DFT results

formula	symmetry	system	functional	remark	result	measured
Al3FeMn2	P4/mmm	Pb_Al (13-fold site), 1 in 12	HISS	-	density of states within about 0.4 eV of the Fermi energy 0.275 states/eV per atom; DOS spin polarization near E_F -45.58 %; net spin magnetic moment per cell 31.96 μB; largest on-site spin moment 3.900 μB	-
Rh2BaGeP	I4mm	(100) slab, 8.0 Å film	r²SCAN+D3(BJ)-ATM+SOC	-	density of states within about 0.2 eV of the Fermi energy 0.464 states/eV per atom	-
AuNi	P4/nmm	(001) slab, 13.9 Å film	optPBE-vdW	-	calculated band gap 0.00 eV	-
V2Ca2O7	C2/m	(110) slab, 5.6 Å film	r2SCAN	-	CBM depth below vacuum 3.51 eV	-
SrGeF6	Fm-3m	(110) slab, 8.9 Å film	PBEsol	-	ionization energy 7.75 eV	-
IrSr5Ba4	I4/mmm	-	r²SCAN+SOC	-	density of states within about 0.4 eV of the Fermi energy 1.082 states/eV per atom	-
ZnTeO3	Pnma	-	PBEsol	-	atomic volume 11.9 A^3/atom	ZnTeO3 (Pbca): volume = 14.46 Å³/atom (diffraction)
ZrNi12	C2/m	Au substituting for Ni (12-fold site), 1 in 24	PBEsol	doubtful: it relaxed to a cell whose proportions differ from the given one's by over 8%	energy of substitution 0.47 eV	-